DFT results

Pt7Sn3 in C2/m, (100) surface, 15.2 Å film / rMS-RPBEl / density of states within about 0.2 eV of the Fermi level 0.323 states/eV per atom
ZrNiInSe<sub>3</sub> in Cmcm / r²SCAN / density of states within about 0.4 eV of the Fermi level 0.545 states/eV per atom
VFeGa (110) surface in I4mm, 10.0 Å film / r2SCAN+rVV10 / density of states within about 0.2 eV of the Fermi level 0.848 states/eV per atom
Ni / r²SCAN / density of states within about 0.4 eV of the Fermi level 1.155 states/eV per atom / spin polarisation near the Fermi level -78.04 % / largest spin moment on one atom 0.841 μB [expt.: ordered moment 0.62 μB (for Ni, neutron scattering)]
Cr<sub>3</sub>MoC<sub>2</sub> in Fmm2 / MN15-L / density of states within about 0.4 eV of the Fermi level 0.760 states/eV per atom
ZrGe<sub>2</sub>N<sub>4</sub> in R3m, point defect In<sub>Ge</sub> (3-fold site), 1 in 8 / HSE / computed widest gap near the Fermi level 2.264 eV / computed gap between filled and empty levels 0.000 eV / net spin moment of the cell 1 μB / largest spin moment on one atom 0.156 μB
ordered Sn<sub>0.2</sub>Ge<sub>0.8</sub>S<sub>0.4</sub>Se<sub>0.6</sub> in R3m / GGA-PBEsol / formation energy -0.29 eV per atom
MnFe2Co in Pmm2 / r²SCAN / density of states within about 0.2 eV of the Fermi level 0.504 states/eV per atom / spin polarisation near the Fermi level -41.84 % / largest spin moment on one atom 3.504 μB
Ti<sub>4</sub>Co<sub>7</sub>Ge<sub>6</sub> in Im-3m, point defect Ti<sub>Co</sub><sup>×</sup> (4-fold site), 34-atom cell / GGA-PBEsol / density of states within about 0.4 eV of the Fermi level 0.747 states/eV per atom / spin polarisation near the Fermi level 1.53 % / net spin moment of the cell 1.228 μB / largest spin moment on one atom 0.292 μB
Ag<sub>2</sub>CuAl<sub>2</sub> in R-3m / HISS / computed band gap 0.00 eV
BaIrGa<sub>2</sub> (11-20) surface in R-3m, 12.8 Å film / LDA / density of states within about 0.2 eV of the Fermi level 0.650 states/eV per atom
FrLuSe<sub>2</sub> (11-20) surface in R-3m, 10.3 Å film / optB86b-vdW / electron affinity 2.44 eV
KPF<sub>6</sub> (11-20) surface in R-3, 14.6 Å film / PBEsol+D3 (remark: doubtful: it includes the strain energy of another functional's geometry) / surface energy 0.20 J/m²
LuTaO4 in C2/m, (110) surface, 11.3 Å film / MS1 (remark: doubtful: it includes the strain energy of another functional's geometry) / surface energy 0.67 J/m²
CrTi2ZrN4 in P4/mmm, neutral N vacancy (next to 4 Ti and 2 Zr), 32-atom cell / HSE12s / largest spin moment on one atom 2.970 μB
PtPd12Bi3 in P4/mmm, neutral Pd vacancy (site 1 of 5), 32-atom cell / MS-B86bl / density of states within about 0.4 eV of the Fermi level 0.781 states/eV per atom